First-principles data

- TaScLa2 (Pmm2, No. 25): DFT (PBE) N(E) within ~0.2 eV of EF 1.279 states/eV per atom
- Sn2Ir (Fm-3m, No. 225): DFT (PBEsol) N(E) within ~0.2 eV of EF 0.437 states/eV per atom, avg. Fermi velocity vF 7.581 10⁵ m/s
- manganese telluride (MnTe) (P6_3/mmc, No. 194), +2.4% biaxial strain in the (0001) plane, other dimensions held: DFT (PBE) N(E) within ~0.2 eV of EF 1.228 states/eV per atom, avg. Fermi velocity vF 2.246 10⁵ m/s, spin polarization near EF -40.13 %, largest on-site spin moment 2.576 Bohr magnetons; vs measured: unstrained MnTe (NiAs type, P63/mmc): ordered moment 5 μB (for Mn)
- cubic Laves phase Zn2Mg, started as R32: r2SCAN meta-GGA N(E) within ~0.2 eV of EF 0.207 states/eV per atom
- lithium (Li) (Im-3m, No. 229): r2SCAN meta-GGA N(E) within ~0.2 eV of EF 0.447 states/eV per atom, avg. Fermi velocity vF 9.120 10⁵ m/s, polarization-averaged intraband plasma energy 6.894 eV, (ρλ)_avg over directions 9.685 10⁻¹⁶ Ω m²; vs measured: plasma energy 6.4 eV (Drude fit to optical data)
- TaW5Mo2 (Pm), -1% biaxial strain in the (010) plane: rev-vdW-DF2 N(E) within ~0.2 eV of EF 0.453 states/eV per atom
- ordered W0.5Mo0.5 (R-3m, No. 166), at 6 GPa: WC (remark: doubtful: the k-mesh, or the interpolation on it, may be too coarse) N(E) within ~0.2 eV of EF 0.772 states/eV per atom, avg. Fermi velocity vF 6.865 10⁵ m/s
- NbHfC2 (R-3m, No. 166), on the lattice of TaNbC2: r2SCAN meta-GGA N(E) within ~0.2 eV of EF 0.285 states/eV per atom, avg. Fermi velocity vF 7.018 10⁵ m/s